Crystal; Symmetry; Functional; Remark; Volume [Å³ per atom]; experiment
dhcp La; P63/mmc; SCAN; -; 37.1; volume 37.42 Å³/atom (diffraction)
L12 Cu3Au; -; BLYP; -; 14.4; volume 13.08 Å³/atom (diffraction)
spinel ZnCr2Se4; -; vdW-DF2; -; 23.1; -
orthorhombic PtSi; -; PBE; -; 15.4; volume 14.79 Å³/atom (diffraction)
orthorhombic NaMgF3; Pnma; r2SCAN; -; 11.1; volume 11.15 Å³/atom (50 K, diffraction)
cubic ScAu; Pm-3m; r2SCAN+D3; -; 19.0; volume 19.14 Å³/atom (diffraction)
skutterudite CoP3; -; PBEsol; -; 13.9; volume 14.33 Å³/atom (diffraction)
fcc Rh; -; PBEsol, at 300 K with vibrations, on the crystal relaxed again in that; -; 13.6; volume 13.75 Å³/atom (diffraction)
hexagonal P4O10; R3c; vdW-DF3-opt2; -; 13.9; volume 14.59 Å³/atom (diffraction)
cubic GdPd3; Pm-3m; HSEsol; -; 16.9; volume 16.98 Å³/atom (diffraction)
orthorhombic BiSeI; Pnma; r2SCAN+D4; -; 33.7; volume 32.34 Å³/atom (293 K, diffraction)
tetragonal Ca12Al14O33; I-4; optB86b-vdW; -; 14.7; -
hexagonal La5Ge3; P63/mcm; LDA; -; 28.2; -
PrNi5; P6/mmm; r2SCAN+rVV10; -; 13.7; volume 14.17 Å³/atom (diffraction)
monoclinic Ba3V4O13; C2/c; B3LYP; it relaxed far from the starting structure; 17.8; volume 16.68 Å³/atom (diffraction)
monoclinic PbSiO3; P2/c; r2SCAN+D3; -; 14.7; volume 14.79 Å³/atom (diffraction)
pyrite-type SiP2; Pa-3; BEEF-vdW; -; 15.7; volume 15.36 Å³/atom (diffraction)
rock-salt LaSe; Fm-3m; PET-MAD (a learned potential that was trained on r2SCAN), at its own relaxed structure and not DFT's; -; 28.4; volume 27.82 Å³/atom (diffraction)
TiFe; Pm-3m; HSE06+D3; -; 13.6; volume 13.18 Å³/atom (diffraction)
rock salt RbI; -; BLYP; -; 56.2; volume 49.21 Å³/atom (diffraction)
trigonal MnBr2; P-3m1; rev-vdW-DF2; -; 26.3; -
corundum-type Co4Nb2O9; -; r2SCAN0; -; 10.7; volume 10.93 Å³/atom (297 K, diffraction)
Heusler Fe2MnSi; -; revPBE; -; 11.1; volume 10.92 Å³/atom (diffraction)
Heusler Pd2HfGa; -; SCAN; -; 15.9; -